Crystal & Symmetry & System & Theory & Remark & Result & measured \\
\hline
monoclinic BiTaSe4 & C2/m, No. 12 & - & HSE06+D3(BJ) & doubtful: it includes the strain energy of another functional's geometry & enthalpy of formation -0.55 eV atom⁻¹ & - \\
triclinic C18H4Cl4As4S4 & P-1, No. 2 & at p = 0.5 GPa & rVV10 & without LO-TO splitting & highest-frequency Γ mode without LO–TO splitting 3110 cm⁻¹ & - \\
monoclinic FeNi2Te4 & C2/m, No. 12 & (100) plane strained biaxially by -0.5% & PET-OMat-S (machine-learned potential) & - & atomic volume 20.0 A^3/atom & - \\
Ta5VCo10 & Immm & - & PBEsol+DMFT & - & largest persistent d-electron local moment in the paramagnet 0.501 μ_B; largest instantaneous d-shell moment m_inst 1.879 μ_B; quasiparticle mass enhancement 1.440 & - \\
MnFeHfGa2 & I-4m2 & on the lattice of MnFeHfSi2 & GGA-PBEsol & - & density of states N(E) averaged over approximately E_F ± 0.2 eV 0.559 states/eV per atom; spin polarization near the Fermi level -12.70 %; highest spin magnetic moment among all atomic sites 2.157 μ_B; E_MCA/V (easy axis positive) 2.920 MJ/m³; orbital contribution to the magnetic moment of the most magnetic element 0.011 μ_B & - \\
NiMn2TiO6 & R3 & - & PET-OMat-S (machine-learned potential) & - & elastic modulus C44 70.94 GPa; Poisson's ratio (Hill) 0.298; longitudinal sound velocity v_l (polycrystalline) 7.339 km s⁻¹; transverse acoustic velocity v_T in polycrystalline form 3.939 km s⁻¹; Debye characteristic temperature from elastic data 596.9 K & - \\
monoclinic C2H9N4O4P & Cc, No. 9 & - & rVV10 & - & atomic volume 9.1 A^3/atom & volume = 9.31 Å³/atom (293 K, diffraction) \\
trigonal In6TeSe2S3 & P3m1, No. 156 & - & revPBE0 & - & theoretical electronic band gap 1.39 eV & - \\
RbKMoCl4Br2 & C2 & -1.2% uniaxial strain along [001] & GGA-PBEsol & - & density of states N(E) averaged over approximately E_F ± 0.2 eV 0.588 states/eV per atom; spin polarization near the Fermi level 100 %; highest spin magnetic moment among all atomic sites 1.424 μ_B; strain energy 0.225 meV per atom; stress along the uniaxial loading direction (positive for tension) -0.206 GPa & - \\
CaB2S4 & I4/m & - & mBEEF & doubtful & directionally averaged hole effective mass (harmonic mean) 1.105 m_e & - \\
monoclinic WReS2Te2 & Cm, No. 8 & - & BEEF-vdW & - & density of states N(E) averaged over approximately E_F ± 0.4 eV 0.221 states/eV per atom & - \\
ZnS2C2O6F6 & R-3 & - & r²SCAN+D3(BJ) & - & lattice parameter a 4.875 Å; unit-cell parameter c 30.68 Å; D_calc 2.868 g/cc; mean NN distance 1.434 Å & a = 4.979, c = 31.317 Å (synchrotron X-ray powder diffraction) \\
WCu7 & I4/mmm & - & vdW-DF-C09 & - & density of states N(E) averaged over approximately E_F ± 0.2 eV 0.380 states/eV per atom & - \\
tetragonal Zr4TiC4 & I4/m, No. 87 & - & PET-OMat-S (machine-learned potential) & without LO-TO splitting & highest-frequency Γ mode without LO–TO splitting 637 cm⁻¹ & - \\
Ga2Al8P4Sb5As & C2 & - & CHGNet 0.3.0 (machine-learned potential) & - & atomic volume 24.9 A^3/atom & - \\
tetragonal Cu9ZnGa2 & P4/mmm, No. 123 & - & PET-OMat-S (machine-learned potential) & without LO-TO splitting & highest-frequency Γ mode without LO–TO splitting 218 cm⁻¹ & - \\